Computed values

Al1 Ga1 In1 N3 (P3m1), +2.4% strain applied along the [0001] axis by MACE-MPA-0 (machine-learned potential) -> volume 12.8 Å³/atom
Al3 Ir1 Mn3 Sn1 (P-6m2), (0001) biaxial strain, ε = -0.8% by MACE-MPA-0 (machine-learned potential) -> volume 14.4 Å³/atom
Ga1 In1 S1 Se1 (Pm), +0.75% strain applied along the [100] axis by PBE+D3(BJ) -> volume 25.4 Å³/atom
C1 N4 Nb5 (R-3m), P = 20 GPa by r2SCAN -> volume 10.3 Å³/atom
Zr2GeSiO8 (Pmmm) by MACE-MPA-0 (machine-learned potential) -> volume 11.2 Å³/atom
ScZnAlO4 (R3m) by PET-OMAD-S (machine-learned potential) -> volume 10.8 Å³/atom
W3Ge2Si4 (Fmm2), +1.2% uniaxial strain along [010] by SevenNet-l3i5 (machine-learned potential) -> volume 14.3 Å³/atom
Hf1 O4 Sn1 (Cmmm), +2% strain applied along the [100] axis by PBE -> volume 12.9 Å³/atom
Ba1 Hf1 O9 Si3 (P-6c2), (0001) biaxial strain, ε = +0.8% by PBEsol -> volume 14.2 Å³/atom [experiment: unstrained Ba1 Hf1 O9 Si3 (P-6c2): volume = 14.20 Å³/atom (diffraction)]
P2 S3 Ti3 (P-62m), (0001) biaxial strain, ε = -1% by PET-MAD-S 1.6 (machine-learned potential) -> volume 16.8 Å³/atom
I1 K1 (P6_3/mmc), P = 1 GPa by PBE+D4 -> volume 41.0 Å³/atom [experiment: I1 K1 (Fm-3m) at ambient pressure: volume = 44.09 Å³/atom (diffraction)]
ordered Hf0.25Ti0.75Si2 (Amm2) by PET-MAD-S 1.6 (machine-learned potential) -> volume 14.6 Å³/atom
N3 Ta5 W1 (Cm) by PBE -> volume 13.3 Å³/atom
F2 Fe4 O9 Sn2 (C2/m) by PBE+U -> volume 13.6 Å³/atom
orthorhombic SiS2 by PBEsol+D3(BJ) (remark: doubtful: it relaxed to a cell whose proportions differ from the given one's by over 8%) -> volume 21.9 Å³/atom [experiment: volume = 24.96 Å³/atom (diffraction)]
Cd1 Mg1 O6 Sn2 (R3) by PBE+D3(BJ) -> volume 12.6 Å³/atom
Cd3 Se3 Sn1 Te1 (P4mm) by LDA -> volume 24.0 Å³/atom
PdSeS (P21/c), +1% uniaxial strain along [001] by rVV10 -> volume 21.4 Å³/atom
Sb3 Y5 (P6_3/mcm) by PBEsol -> volume 26.6 Å³/atom
Co1 Ni4 Si10 (I4/mmm), (001) biaxial strain, ε = +1% by GFN1-xTB (tight binding) -> volume 14.7 Å³/atom
Zr2InC MAX phase, (0001) biaxial strain, ε = +2% by PET-MAD-S 1.6 (machine-learned potential) -> volume 19.0 Å³/atom
Ba2 O6 Sn1 Zr1 (P4/mmm), P = 4 GPa by PET-MAD-S 1.6+D3(BJ) (machine-learned potential) -> volume 14.0 Å³/atom
TiGeO4 (Pmmm) by rigid-ion Morse (force field) -> volume 9.9 Å³/atom
ordered WSi0.5Ge1.5 (Cm) by PBEsol -> volume 18.1 Å³/atom